{"compound": "GdAlO3 perovskite", "space_group": "Pnma", "system": "on the r2SCAN structure", "method": "HSE", "remark": "on the structure from r²SCAN", "electronic permittivity": 3.92}
{"compound": "monoclinic SnCaSiO5", "space_group": "C2/c", "method": "DFT-LDA", "electronic permittivity": 3.48}
{"compound": "delafossite CuAlO2", "space_group": "R-3m", "measured": "electronic permittivity 5.1 (single crystal, in the basal plane, fit to refractive-index dispersion from interference fringes)", "method": "revPBE", "electronic permittivity": 5.53}
{"compound": "BaHo2ZnO5", "space_group": "Pnma", "method": "HSEsol", "electronic permittivity": 4.02}
{"compound": "langasite-type CTGS", "method": "HSEsol", "electronic permittivity": 3.17}
{"compound": "wolframite-type MgWO4", "space_group": "P2/c", "method": "PBE0", "electronic permittivity": 3.87}
{"compound": "cubic double perovskite barium magnesium tungstate", "method": "PBE+D3", "electronic permittivity": 4.54}
{"compound": "green phase Y211", "method": "GGA-PBE", "electronic permittivity": 6.24}
{"compound": "rutile tin dioxide", "space_group": "P4_2/mnm", "system": "crystal structure from r2SCAN with D4 dispersion", "measured": "electronic permittivity 4 (rutile)", "method": "r²SCAN", "electronic permittivity": 4.09}
{"compound": "rock-salt AgBr", "space_group": "Fm-3m", "measured": "electronic permittivity 4.68 (used in low-temperature polaron analysis)", "method": "HSE", "electronic permittivity": 4.78}
{"compound": "zinc-blende aluminum antimonide", "system": "geometry optimized at the r²SCAN+rVV10 level", "measured": "electronic permittivity 10.2 (optical dielectric constant)", "method": "r2SCAN+rVV10 with independent particles and G0W0's gap", "electronic permittivity": 9.60}
{"compound": "monoclinic CuCaP2O7", "space_group": "P2_1/c", "method": "B3LYP", "electronic permittivity": 2.81}